Formula, Symmetry, Case, Functional, Result, lab value
hexagonal GeSe, P63mc, -, rev-vdW-DF2, volume 28 Å^3/atom, GeSe (Pnma): volume 22.57 Å³/atom (diffraction)
HfGe2TiO8, C2/m, "+2% biaxial strain in the (010) plane, other dimensions held", GW (G0W0 from PBE), calculated smallest direct gap 2.994 eV, -